{"formula": "BaMn2As2", "sg": "I4/mmm", "case": "based on the r2SCAN crystal structure", "xc": "B3LYP", "calculated min. direct gap [eV]": 1.75}
{"formula": "Li2B4O7", "sg": "I41cd", "xc": "RPBE", "remark": "it relaxed far from the starting structure", "a [Å]": 9.665, "lattice constant c [Å]": 11.268, "measured": "a = 9.479, c = 10.29 Å (298 K, X-ray diffraction)"}
{"formula": "Heusler Ru2HfSn", "sg": "Fm-3m", "xc": "LAK", "average volume per atom [Å^3/atom]": 17.0}
{"formula": "CoTa2O6", "sg": "P42/mnm", "case": "geometry optimized at the r²SCAN-D4 level", "xc": "HSE", "remark": "on the structure from r²SCAN+D4, of the electrons alone, at long wavelengths", "index of refraction": 2.20, "linear birefringence": 0.0798}
{"formula": "CoP3 skutterudite", "xc": "PBE0", "C33 [GPa]": 354, "C44 [GPa]": 130, "C66 [GPa]": 130}
{"formula": "rock salt BaS", "xc": "MS2", "average volume per atom [Å^3/atom]": 32.8, "measured": "volume = 32.58 Å³/atom (diffraction)"}
{"formula": "bixbyite Y2O3", "xc": "rVV10", "longitudinal sound speed [km/s]": 6.77, "transverse speed of sound [km/s]": 3.60, "Debye temperature (ΘD) [K]": 481, "measured": "longitudinal speed of sound = 6.66 km/s (cubic, polycrystal, 298 K, resonance), transverse speed of sound = 3.712 km/s (polycrystal, 99.7% dense, ultrasonic), Debye temperature = 465 K (cubic, single crystal)"}
{"formula": "orthorhombic ZnSiN2", "sg": "Pna21", "xc": "r²SCAN+rVV10", "a [Å]": 5.224, "lattice constant b [Å]": 6.241, "lattice constant c [Å]": 5.014, "measured": "a = 5.246, b = 6.28, c = 5.022 Å (powder XRD, on the paper's own axes)"}
{"formula": "RuIn3", "sg": "P42/mnm", "xc": "GGA-PBE", "ΔHf [eV/atom]": -0.14}
{"formula": "rock-salt EuSe", "sg": "Fm-3m", "xc": "HSEsol", "ωTO(Γ) [1/cm]": 127, "measured": "zone-centre TO phonon = 127.8 cm⁻¹ (cubic, 300 K, IR measurement)"}
{"formula": "V5Ge3", "sg": "I4/mcm", "xc": "SCAN", "ΔHf [eV/atom]": -0.47, "measured": "formation enthalpy = -331.8 kJ/mol (tetragonal, 298 K)"}
{"formula": "skutterudite CeRu4Sb12", "xc": "revPBE", "ΔHf [eV/atom]": -0.31}
{"formula": "In2BP3O12", "sg": "P63/m", "xc": "AM05", "average volume per atom [Å^3/atom]": 12.9, "measured": "volume = 12.42 Å³/atom (293 K, diffraction)"}
{"formula": "olivine LiFePO4", "xc": "BLYP", "average volume per atom [Å^3/atom]": 11.0, "measured": "volume = 10.39 Å³/atom (293 K, diffraction)"}
{"formula": "2H-MoSe2", "sg": "P63/mmc", "xc": "optB86b-vdW", "a [Å]": 3.301, "lattice constant c [Å]": 13.053, "measured": "a = 3.289, c = 12.92 Å (2H, powder X-ray diffraction)"}
{"formula": "HgCl2", "sg": "Pnma", "xc": "revTPSS", "remark": "it relaxed far from the starting structure", "calculated min. direct gap [eV]": 3.36, "measured": "band gap = 4.4 eV"}
{"formula": "CuAl2-type Fe2B", "xc": "PBE+D3", "average volume per atom [Å^3/atom]": 8.7, "measured": "volume = 9.24 Å³/atom (diffraction)"}
{"formula": "α-TeO2", "sg": "P41212", "xc": "optB86b-vdW", "a [Å]": 4.838, "lattice constant c [Å]": 7.528, "measured": "a = 4.812, c = 7.616 Å (α (paratellurite), Guinier X-ray powder diffraction)"}
{"formula": "Ba5(BO3)3F", "sg": "Pnma", "xc": "r²SCANh", "calculated min. direct gap [eV]": 5.45, "measured": "optical gap = 5.3 eV (orthorhombic, Sr5(BO3)3F type, single crystal, 300 K, optical absorption)"}
{"formula": "Ag2PdO2", "sg": "Immm", "xc": "DFT-LDA", "a [Å]": 2.941, "lattice constant b [Å]": 4.445, "lattice constant c [Å]": 9.749, "measured": "a = 3.008 Å (X-ray powder diffraction, on the paper's own axes)"}
{"formula": "cubic perovskite SrGeO3", "xc": "DFT-LDA", "static dielectric constant κ": 21.1, "measured": "static permittivity = 100 (perovskite, approximate, powdered compact, capacitance at 100 kHz, decompressed high-pressure phase, far-IR reflectivity and capacitance)"}
{"formula": "YCrO4", "sg": "I41/amd", "xc": "LAK", "average volume per atom [Å^3/atom]": 13.5, "measured": "volume = 13.17 Å³/atom (diffraction)"}
{"formula": "Ti3O5(OH)2", "sg": "C2/m", "xc": "RPBE", "ΔHf [eV/atom]": -2.34}
{"formula": "braunite (Mn7SiO12)", "xc": "r²SCAN+rVV10", "average volume per atom [Å^3/atom]": 10.3, "measured": "volume = 10.38 Å³/atom (diffraction)"}